Simulation summary

r²SCAN run on ZrWIr6 (P-6m2) finished: V/N = 14.9 Å3/atom
PBEsol run on lanthanum orthovanadate (I4_1/a) finished: V/N = 13.2 Å3/atom [expt.: LaVO4 (P21/c): volume = 13.90 Å³/atom (293 K, diffraction)]